Formula; Space group; System; Method; Result; experimental value
monoclinic lithium peroxide (LiO); C2/m; element: O; r2SCAN, harmonic; "softest optical mode frequency at the Γ point (r2SCAN, negative for an unstable mode) 248 cm-1; r2SCAN wavenumber of the highest optical mode at Γ excluding the non-analytical term 566 cm-1; lowest cell-doubling phonon frequency (r2SCAN, negative if imaginary) 28 cm-1; largest-magnitude imaginary frequency in the r2SCAN phonon spectrum (shown as negative, 0 if none) 0 cm-1; highest frequency in the r²SCAN phonon dispersion 607 cm-1; ⟨ωph⟩ (r2SCAN) 357 cm-1"; LiO (P63/mmc): highest zone-centre phonon 790 cm⁻¹ (powder, Raman)
cubic Pd6Ca2H; Fm-3m; -; r2SCAN, harmonic; "softest optical mode frequency at the Γ point (r2SCAN, negative for an unstable mode) -95 cm-1; r2SCAN wavenumber of the highest optical mode at Γ excluding the non-analytical term 227 cm-1; lowest cell-doubling phonon frequency (r2SCAN, negative if imaginary) -168 cm-1; largest-magnitude imaginary frequency in the r2SCAN phonon spectrum (shown as negative, 0 if none) -168 cm-1; highest frequency in the r²SCAN phonon dispersion 231 cm-1"; -
Li4Al2Ti5Nb4O25; P1; -; r2SCAN, harmonic; "softest optical mode frequency at the Γ point (r2SCAN, negative for an unstable mode) 54 cm-1; r2SCAN wavenumber of the highest optical mode at Γ excluding the non-analytical term 1010 cm-1; lowest cell-doubling phonon frequency (r2SCAN, negative if imaginary) 43 cm-1; largest-magnitude imaginary frequency in the r2SCAN phonon spectrum (shown as negative, 0 if none) 0 cm-1; highest frequency in the r²SCAN phonon dispersion 1035 cm-1; ⟨ωph⟩ (r2SCAN) 408 cm-1"; -
1T-niobium ditelluride; -; -; r2SCAN+rVV10, harmonic; "softest optical mode frequency at the Γ point (r2SCAN, negative for an unstable mode) 111 cm-1; r2SCAN wavenumber of the highest optical mode at Γ excluding the non-analytical term 263 cm-1; lowest cell-doubling phonon frequency (r2SCAN, negative if imaginary) 24 cm-1; largest imaginary phonon frequency from dispersion-corrected r2SCAN (given as negative, 0 if none) -78 cm-1; highest frequency in the r²SCAN phonon dispersion 263 cm-1"; NbTe2 (monoclinic distorted 1T, C2/m): highest zone-centre phonon 254.1 cm⁻¹ (Raman spectroscopy)
hexagonal Tl5Pd3Na; P6/mmm; element: Na; r2SCAN, harmonic; "softest optical mode frequency at the Γ point (r2SCAN, negative for an unstable mode) 29 cm-1; r2SCAN wavenumber of the highest optical mode at Γ excluding the non-analytical term 197 cm-1; lowest cell-doubling phonon frequency (r2SCAN, negative if imaginary) -5 cm-1; highest frequency in the r²SCAN phonon dispersion 197 cm-1"; -
tetragonal WAg2Se4; I-42m; element: Ag; r2SCAN+rVV10, harmonic; "softest optical mode frequency at the Γ point (r2SCAN, negative for an unstable mode) 42 cm-1; r2SCAN wavenumber of the highest optical mode at Γ excluding the non-analytical term 288 cm-1; lowest cell-doubling phonon frequency (r2SCAN, negative if imaginary) 21 cm-1; largest-magnitude imaginary frequency in the r2SCAN phonon spectrum (shown as negative, 0 if none) 0 cm-1; highest frequency in the r²SCAN phonon dispersion 294 cm-1; ⟨ωph⟩ (r2SCAN) 138 cm-1"; -
monazite-type calcium sulfate; -; -; r2SCAN+rVV10, harmonic; "softest optical mode frequency at the Γ point (r2SCAN, negative for an unstable mode) 89 cm-1; r2SCAN wavenumber of the highest optical mode at Γ excluding the non-analytical term 1227 cm-1; lowest cell-doubling phonon frequency (r2SCAN, negative if imaginary) 58 cm-1; largest-magnitude imaginary frequency in the r2SCAN phonon spectrum (shown as negative, 0 if none) 0 cm-1; highest frequency in the r²SCAN phonon dispersion 1250 cm-1; ⟨ωph⟩ (r2SCAN) 493 cm-1"; CaSO4 (Cmcm): highest zone-centre phonon 1160 cm⁻¹ (Raman)
Li2ZnNi2TiO6; C2/m; -; harmonic phonons (r2SCAN, with PBEsol+U's Born charges); "softest optical mode frequency at the Γ point (r2SCAN, negative for an unstable mode) 109 cm-1; r2SCAN wavenumber of the highest optical mode at Γ excluding the non-analytical term 623 cm-1; lowest cell-doubling phonon frequency (r2SCAN, negative if imaginary) 91 cm-1; largest-magnitude imaginary frequency in the r2SCAN phonon spectrum (shown as negative, 0 if none) 0 cm-1; highest frequency in the r²SCAN phonon dispersion 691 cm-1; ⟨ωph⟩ (r2SCAN) 343 cm-1"; -
LiLaYAuO6; P21; element: Au; r2SCAN, harmonic; "softest optical mode frequency at the Γ point (r2SCAN, negative for an unstable mode) 76 cm-1; r2SCAN wavenumber of the highest optical mode at Γ excluding the non-analytical term 635 cm-1; lowest cell-doubling phonon frequency (r2SCAN, negative if imaginary) 55 cm-1; largest-magnitude imaginary frequency in the r2SCAN phonon spectrum (shown as negative, 0 if none) 0 cm-1; highest frequency in the r²SCAN phonon dispersion 665 cm-1; ⟨ωph⟩ (r2SCAN) 331 cm-1"; -
tetragonal Sn2Zn3P4Te; I-4m2; -; r2SCAN+rVV10, harmonic; "softest optical mode frequency at the Γ point (r2SCAN, negative for an unstable mode) 51 cm-1; r2SCAN wavenumber of the highest optical mode at Γ excluding the non-analytical term 356 cm-1; lowest cell-doubling phonon frequency (r2SCAN, negative if imaginary) 32 cm-1; largest-magnitude imaginary frequency in the r2SCAN phonon spectrum (shown as negative, 0 if none) 0 cm-1; highest frequency in the r²SCAN phonon dispersion 357 cm-1; ⟨ωph⟩ (r2SCAN) 202 cm-1"; -
rhombohedral dysprosium cobaltite (DyCoO3); R-3c; -; r2SCAN, harmonic; "softest optical mode frequency at the Γ point (r2SCAN, negative for an unstable mode) 60 cm-1; r2SCAN wavenumber of the highest optical mode at Γ excluding the non-analytical term 713 cm-1; lowest cell-doubling phonon frequency (r2SCAN, negative if imaginary) 44 cm-1; largest-magnitude imaginary frequency in the r2SCAN phonon spectrum (shown as negative, 0 if none) -17 cm-1; highest frequency in the r²SCAN phonon dispersion 715 cm-1"; -
NiIr3; Pm-3m; element: Ni; r2SCAN, harmonic; "softest optical mode frequency at the Γ point (r2SCAN, negative for an unstable mode) 115 cm-1; r2SCAN wavenumber of the highest optical mode at Γ excluding the non-analytical term 201 cm-1; lowest cell-doubling phonon frequency (r2SCAN, negative if imaginary) 83 cm-1; largest-magnitude imaginary frequency in the r2SCAN phonon spectrum (shown as negative, 0 if none) 0 cm-1; highest frequency in the r²SCAN phonon dispersion 232 cm-1; ⟨ωph⟩ (r2SCAN) 151 cm-1"; -
Ti2AlC MAX phase; P63/mmc; element: Al; r2SCAN, harmonic; "softest optical mode frequency at the Γ point (r2SCAN, negative for an unstable mode) 99 cm-1; r2SCAN wavenumber of the highest optical mode at Γ excluding the non-analytical term 650 cm-1; lowest cell-doubling phonon frequency (r2SCAN, negative if imaginary) 63 cm-1; largest-magnitude imaginary frequency in the r2SCAN phonon spectrum (shown as negative, 0 if none) 0 cm-1; highest frequency in the r²SCAN phonon dispersion 687 cm-1; ⟨ωph⟩ (r2SCAN) 352 cm-1"; -
KOsO3; Pm-3m; -; harmonic phonons (r2SCAN, with PBEsol+U's Born charges); "softest optical mode frequency at the Γ point (r2SCAN, negative for an unstable mode) 191 cm-1; r2SCAN wavenumber of the highest optical mode at Γ excluding the non-analytical term 582 cm-1; lowest cell-doubling phonon frequency (r2SCAN, negative if imaginary) 113 cm-1; largest-magnitude imaginary frequency in the r2SCAN phonon spectrum (shown as negative, 0 if none) 0 cm-1; highest frequency in the r²SCAN phonon dispersion 811 cm-1; ⟨ωph⟩ (r2SCAN) 341 cm-1"; -
hexagonal holmium digallide (HoGa2); P6/mmm; element: Ga; r2SCAN, harmonic; "softest optical mode frequency at the Γ point (r2SCAN, negative for an unstable mode) 36 cm-1; r2SCAN wavenumber of the highest optical mode at Γ excluding the non-analytical term 280 cm-1; lowest cell-doubling phonon frequency (r2SCAN, negative if imaginary) 47 cm-1; largest-magnitude imaginary frequency in the r2SCAN phonon spectrum (shown as negative, 0 if none) 0 cm-1; highest frequency in the r²SCAN phonon dispersion 285 cm-1; ⟨ωph⟩ (r2SCAN) 138 cm-1"; -
cubic InNbRu2; Fm-3m; -; r2SCAN+rVV10, harmonic; "softest optical mode frequency at the Γ point (r2SCAN, negative for an unstable mode) 172 cm-1; r2SCAN wavenumber of the highest optical mode at Γ excluding the non-analytical term 226 cm-1; lowest cell-doubling phonon frequency (r2SCAN, negative if imaginary) 110 cm-1; largest-magnitude imaginary frequency in the r2SCAN phonon spectrum (shown as negative, 0 if none) 0 cm-1; highest frequency in the r²SCAN phonon dispersion 279 cm-1; ⟨ωph⟩ (r2SCAN) 179 cm-1"; -
hexagonal Ga5Be2Ti8Hf12Sb9; P-62m; element: Sb; r2SCAN+rVV10, harmonic; "softest optical mode frequency at the Γ point (r2SCAN, negative for an unstable mode) 63 cm-1; r2SCAN wavenumber of the highest optical mode at Γ excluding the non-analytical term 565 cm-1; lowest cell-doubling phonon frequency (r2SCAN, negative if imaginary) 40 cm-1; largest-magnitude imaginary frequency in the r2SCAN phonon spectrum (shown as negative, 0 if none) 0 cm-1; highest frequency in the r²SCAN phonon dispersion 565 cm-1; ⟨ωph⟩ (r2SCAN) 180 cm-1"; -
tetragonal LiTe2; I4/mmm; -; r2SCAN+rVV10, harmonic; "softest optical mode frequency at the Γ point (r2SCAN, negative for an unstable mode) 17 cm-1; r2SCAN wavenumber of the highest optical mode at Γ excluding the non-analytical term 235 cm-1; lowest cell-doubling phonon frequency (r2SCAN, negative if imaginary) -11 cm-1; largest imaginary phonon frequency from dispersion-corrected r2SCAN (given as negative, 0 if none) -56 cm-1; highest frequency in the r²SCAN phonon dispersion 267 cm-1"; -
rhombohedral Be3NiCo4GeSi; R3m; -; r2SCAN, harmonic; "softest optical mode frequency at the Γ point (r2SCAN, negative for an unstable mode) 135 cm-1; r2SCAN wavenumber of the highest optical mode at Γ excluding the non-analytical term 498 cm-1; lowest cell-doubling phonon frequency (r2SCAN, negative if imaginary) 72 cm-1; largest-magnitude imaginary frequency in the r2SCAN phonon spectrum (shown as negative, 0 if none) 0 cm-1; highest frequency in the r²SCAN phonon dispersion 498 cm-1; ⟨ωph⟩ (r2SCAN) 305 cm-1"; -
hexagonal ReB; P-6m2; -; r2SCAN, harmonic; "softest optical mode frequency at the Γ point (r2SCAN, negative for an unstable mode) 581 cm-1; r2SCAN wavenumber of the highest optical mode at Γ excluding the non-analytical term 611 cm-1; lowest cell-doubling phonon frequency (r2SCAN, negative if imaginary) 143 cm-1; largest-magnitude imaginary frequency in the r2SCAN phonon spectrum (shown as negative, 0 if none) 0 cm-1; highest frequency in the r²SCAN phonon dispersion 755 cm-1; ⟨ωph⟩ (r2SCAN) 399 cm-1"; -
orthorhombic BeTiB; Imma; -; r2SCAN, harmonic; "softest optical mode frequency at the Γ point (r2SCAN, negative for an unstable mode) 277 cm-1; r2SCAN wavenumber of the highest optical mode at Γ excluding the non-analytical term 898 cm-1; lowest cell-doubling phonon frequency (r2SCAN, negative if imaginary) 93 cm-1; largest-magnitude imaginary frequency in the r2SCAN phonon spectrum (shown as negative, 0 if none) 0 cm-1; highest frequency in the r²SCAN phonon dispersion 899 cm-1; ⟨ωph⟩ (r2SCAN) 474 cm-1"; -
trigonal LaBa2As2Cl; P-3m1; -; r2SCAN, harmonic; "softest optical mode frequency at the Γ point (r2SCAN, negative for an unstable mode) 56 cm-1; r2SCAN wavenumber of the highest optical mode at Γ excluding the non-analytical term 175 cm-1; lowest cell-doubling phonon frequency (r2SCAN, negative if imaginary) 24 cm-1; largest-magnitude imaginary frequency in the r2SCAN phonon spectrum (shown as negative, 0 if none) 0 cm-1; highest frequency in the r²SCAN phonon dispersion 190 cm-1; ⟨ωph⟩ (r2SCAN) 105 cm-1"; -
CsRbGa2TaO5(AsO4); P21; -; r2SCAN, harmonic; "softest optical mode frequency at the Γ point (r2SCAN, negative for an unstable mode) 52 cm-1; r2SCAN wavenumber of the highest optical mode at Γ excluding the non-analytical term 963 cm-1; lowest cell-doubling phonon frequency (r2SCAN, negative if imaginary) 12 cm-1; largest-magnitude imaginary frequency in the r2SCAN phonon spectrum (shown as negative, 0 if none) 0 cm-1; highest frequency in the r²SCAN phonon dispersion 963 cm-1; ⟨ωph⟩ (r2SCAN) 344 cm-1"; -
orthorhombic Zr2Te; Pnma; element: Te; r2SCAN, harmonic; "softest optical mode frequency at the Γ point (r2SCAN, negative for an unstable mode) 41 cm-1; r2SCAN wavenumber of the highest optical mode at Γ excluding the non-analytical term 230 cm-1; lowest cell-doubling phonon frequency (r2SCAN, negative if imaginary) 22 cm-1; largest-magnitude imaginary frequency in the r2SCAN phonon spectrum (shown as negative, 0 if none) 0 cm-1; highest frequency in the r²SCAN phonon dispersion 233 cm-1; ⟨ωph⟩ (r2SCAN) 147 cm-1"; -